Computed values

Ca₃In₃Sn₂VO₁₄ [P321, trigonal]
functional: rSCAN
remark: doubtful: it includes the strain energy of another functional's geometry
formation energy: -2.19 eV per atom

SrLi₆Zn₄ [P6̄m2, hexagonal], same cell size and shape as SrMg₆Zn₄
functional: HISS
density of states within about 0.4 eV of the Fermi level: 0.408 states/eV per atom

COS [R3m], at 1.5 GPa
functional: HSE06+D3
lowest optical phonon at the zone centre (negative if imaginary): 119.9 cm⁻¹

Mg4LaAl3 [P4/mmm]
functional: HSE06
elastic constant C33: 87.61 GPa
elastic constant C44: 32.71 GPa
Poisson's ratio (Hill average): 0.243
longitudinal speed of sound in a polycrystal: 5.741 km/s
transverse speed of sound in a polycrystal: 3.344 km/s
elastic Debye temperature: 382.4 K

Mg₂La₃Sn [Cmmm, orthorhombic], ε = +2.4% along [010], all other strain components zero
functional: HSE06
density of states within about 0.2 eV of the Fermi level: 0.725 states/eV per atom

Nb₃MoN₂ [P3m1, trigonal]
functional: PBEsol+DMFT
largest lasting moment of a d shell in the paramagnet: 0.139 μB
largest instantaneous moment of a d shell: 1.782 μB
mass enhancement of the quasiparticles: 1.114

LuPt₂Al [Fm3̄m, cubic]
functional: PET-OMAD-S (machine-learned potential)
volume: 16.9 Å³ per atom

AgCo₄ [I4/m, tetragonal], ε_biax = -1.5% in the (001) plane
functional: PBEsol+DMFT
largest lasting moment of a d shell in the paramagnet: 0.984 μB
largest instantaneous moment of a d shell: 1.660 μB
mass enhancement of the quasiparticles: 2.781

NbIr₂Co [P4/mmm, tetragonal]
functional: r2SCAN
elastic Debye temperature: 466.4 K

Hf₃S₅Te [P31m, trigonal]
functional: rev-vdW-DF2
electron effective mass: 0.53 electron masses

IrPTe [Pmn2₁, orthorhombic]
functional: r2SCAN
electron effective mass: 0.46 electron masses

C₆H₂F₄O₂ [P2₁/c, monoclinic], ε_biax = +2% in the (010) plane
functional: MS1
remark: doubtful
hole mass (harmonic mean over directions): 8.208 m_e

SnBr2 [P-3m1], on the lattice of GeBr2
functional: r2SCAN+rVV10
calculated band gap: 1.97 eV
measured: unstrained SnBr2 (Pnma): band gap = 3.4 eV

PtCo₅Al₆ [Cmmm, orthorhombic]
functional: SevenNet-l3i5 (machine-learned potential)
lowest optical phonon at the zone centre (negative if imaginary): 95.49 cm⁻¹

Be₂F₃I [Cm, monoclinic], +1.5% [010] uniaxial strain
functional: LDA
calculated smallest direct gap: 4.982 eV

LaLuMn2Al6 [Fm-3m]
functional: LDA
formation energy: -0.25 eV per atom

PbHgSnS₃ [P3m1, trigonal]
functional: PET-OMAD-S (machine-learned potential)
elastic constant C11: 65.17 GPa
elastic constant C12: 69.76 GPa
elastic constant C13: 52.87 GPa
elastic constant C33: 77.21 GPa
elastic constant C44: -7.77 GPa

HgMg₃S₃Te [P3m1, trigonal]
functional: ωB97X
calculated band gap: 5.12 eV

Mg5HgSSe5 [R3]
functional: HSE06
calculated smallest direct gap: 2.794 eV

CaTlO₆I [P312, trigonal]
functional: PBEsol
lowest optical phonon at the zone centre (negative if imaginary): 51.57 cm⁻¹

C₄HN₅ [P2₁/c, monoclinic], ε_biax = +2.4% in the (010) plane
functional: MS-B86bl
calculated smallest direct gap: 4.349 eV

Zr₄AgIn₃ [P4/mmm, tetragonal]
functional: SevenNet-0 (machine-learned potential)
volume: 21.9 Å³ per atom

B-Ta2O5 [C2/c], -4.5% uniaxial strain along [100]
functional: GW (G0W0@r2SCAN)
calculated band gap: 5.01 eV
measured: Ta2O5 (phase not stated): band gap = 4.0 eV (n-type)

Pb9Sb8S21 [C2/c], +2.25% shear strain between [100] and [010]
functional: DD-RSH-CAM
calculated smallest direct gap: 2.267 eV
measured: unstrained Pb9Sb8S21 (C2/c): band gap = 1.5 eV (powder, diffuse reflectance absorption edge)

Rb₂CsYF₆ [Fm3̄m, cubic]
functional: PBEsol
remark: doubtful: two programs disagree under PBEsol
median energy of the optical transitions: 13.21 eV

HfPtSSe₃ [Pm, monoclinic]
functional: HSE06+D3
mean distance from the Hf site to its 6 nearest neighbours: 2.629 Å

CaIrO3-type MnGeO₃
functional: PBEsol
remark: not the ground state
calculated band gap: 0.20 eV

TaTi [P4/nmm]
functional: r2SCAN
density of states within about 0.2 eV of the Fermi level: 1.740 states/eV per atom
mean Fermi velocity: 3.397 10⁵ m/s

TiSb₃P [Pm, monoclinic]
functional: HSE06
calculated band gap: 0.00 eV

Ti2SnZrS8 [P3m1]
functional: r2SCAN+rVV10
formation energy: -1.37 eV per atom

HgCr₂O₄ [I4₁/amd, tetragonal], ε_biax = -3% in the (100) plane
functional: HLE17
largest spin moment on one atom: 3.030 μB
measured: HgCr2O4 (Fd-3m): ordered moment = 1.74 μB (for Cr, assuming a single magnetic phase, at a low temperature, by neutron diffraction, on a polycrystal)

CoCu2 [P-3m1]
functional: HSE06
magnetic moment: 0.66 μB per atom